DFT results

alpha-CsI₃Pb [Pm3̄m] was studied in DFT-PBE (remark: doubtful: it includes the strain energy of another functional's geometry), where its formation enthalpy equals -1.1 eV per atom. When CsI3Pb (Pnma) is measured, the formation enthalpy is -538.9 kJ/mol (solution calorimetry in DMSO).
cubic Laves phase LaPt₂ was studied in DFT-r2SCAN, where its formation enthalpy equals -1.2 eV per atom.
orthorhombic Ba₂BiO₆Ta [Pmm2] was studied in LAK (remark: doubtful: it includes the strain energy of another functional's geometry), where its formation enthalpy equals -2.7 eV per atom.
Within rev-vdW-DF2, trigonal Pt₃SSe₇V [P3m1] is found to have a formation enthalpy of -0.5 eV per atom.
rhombohedral AlO₆Sc₂Y [R3] was studied in DFT (LDA), where its formation enthalpy equals -3.8 eV per atom.
Within WC, cubic Ge₄SiSn₃ [P4̄3m] is found to have a formation enthalpy of 0.1 eV per atom.
Within DFT-PBE, tetragonal Al₂CoPt [P4/mmm] is found to have a formation enthalpy of -0.7 eV per atom.
rhombohedral AlN₂Y [R3̄m] was studied in WC, where its formation enthalpy equals -1.4 eV per atom.